compound; symmetry; system; method; remark; result; observed
CuO; Cmce; -0.5% uniaxial strain along [100]; DFT (PBEsol); -; "density of states within about 0.2 eV of the Fermi energy 0.753 states/eV per atom; strain energy Es 0.141 meV atom⁻¹; σ_uniaxial (tensile > 0) -1.079 GPa"; -
Ni6InGaN; P42/mmc; -; DFT (PBEsol); -; V/N 11.2 Å³ per atom; -
Rb2Si2Se5; C2/c; -2.4% biaxial strain in the (001) plane; hybrid DFT (HSE06); -; calculated energy gap 3.52 eV; -
RhCu2; Cmcm; -; DFT (r2SCAN); -; Debye temperature ΘD from the average sound velocity 341.7 K; -
ZrNi2Cd3; P6/mmm; lattice fixed to that of ZrNi2Zn3; DFT (PBEsol); -; magnetization M 0.00 Bohr magnetons per atom; -
Mn3Si4; I4/mmm; AFM stacking of FM (100) layers; DFT (PBEsol); -; "density of states within about 0.4 eV of the Fermi energy 0.625 states/eV per atom; E − EFM (FM-initialized reference) 0.65 meV per Mn atom"; -
antiperovskite Fe3CuN; -; -; DFT (LDA); -; "density of states within about 0.2 eV of the Fermi energy 0.905 states/eV per atom; degree of spin polarisation around EF -14.24 %; Hill-averaged shear modulus GH 121.3 GPa; Young's modulus E in the Hill approximation 316.3 GPa; elastic stiffness c11 470.2 GPa; elastic stiffness c12 168.9 GPa"; -
SrCa5Ir2O12; P1; -; HLE16; -; magnetization M 0.30 Bohr magnetons per atom; -
WRu2Al8; C2/m; -; optPBE-vdW; -; density of states within about 0.4 eV of the Fermi energy 0.436 states/eV per atom; -
InB3P3As; Cm; under biaxial strain of +0.5% in the (001) plane; hybrid DFT (HSE06); -; calculated energy gap 0.60 eV; -
SnPt2S3Se3; P3m1; under biaxial strain of -2.4% in the (0001) plane; rev-vdW-DF2; -; calculated energy gap 0.48 eV; -
Sn2Sb2Te3S2; Cm; under biaxial strain of -3% in the (100) plane; DFT (r2SCAN); -; V/N 30.1 Å³ per atom; -
TaTiMn4B2; Amm2; +2.4% [100] uniaxial strain; PBEsol+DMFT; -; "largest lasting magnetic moment of any d shell in the paramagnetic regime 0.456 Bohr magnetons; largest instantaneous d-shell magnetic moment 1.976 Bohr magnetons; quasiparticle mass renormalisation 1.470"; -
LaRhPtSi2; P4/nmm; -; BLYP; -; density of states within about 0.2 eV of the Fermi energy 0.414 states/eV per atom; -
VCrMnGe; F-43m; uniaxial ε_[110] = -3.6%, ε⊥ = 0; DFT (PBEsol); doubtful; magnetization M 0.46 Bohr magnetons per atom; -
Pd4CuIn; C2/m; -; PET-OMAD-S (machine-learned potential); -; formation enthalpy -0.30 eV per atom; -
Hf2S2SeTe; P21/m; -; PET-OMat-S (machine-learned potential); doubtful: it relaxed to a cell whose proportions differ from the given one's by over 8%; lowest ω_opt(Γ) (< 0 if imaginary) 29.77 cm⁻¹; -
MgHg3S2Se2; Fmm2; -; DFT (PBEsol); -; formation enthalpy -0.45 eV per atom; -
GeW4Se10; P-3m1; -; r2SCAN+rVV10; -; density of states within about 0.4 eV of the Fermi energy 0.411 states/eV per atom; -
NiCu; Pm-3m; -; DFT (PBEsol); -; "density of states within about 0.2 eV of the Fermi energy 1.718 states/eV per atom; Fermi-surface average of vF 1.816 10⁵ m/s; degree of spin polarisation around EF -33.08 %; highest spin magnetic moment among all atomic sites 0.143 Bohr magnetons"; -
AlB4N3P2; R3m; -; GFN1-xTB (tight binding); -; V/N 9.5 Å³ per atom; -
C14H14N4O4; P-1; at 2 GPa; r2SCAN+rVV10; -; V/N 8.2 Å³ per atom; C14H14N4O4 (P-1) at ambient pressure: volume 9.93 Å³/atom (298 K, diffraction)
Ba6Se4S; C2/m; -; DFT (r2SCAN); -; "min. S–1NN distance 3.220 angstrom; d_max from S to its first coordination shell 3.255 angstrom"; -
Mg4SiGe3P2As6; P1; -1.5% [001] uniaxial strain; PET-OMat-S (machine-learned potential); -; "strain energy Es 1.295 meV atom⁻¹; σ_uniaxial (tensile > 0) -1.111 GPa"; -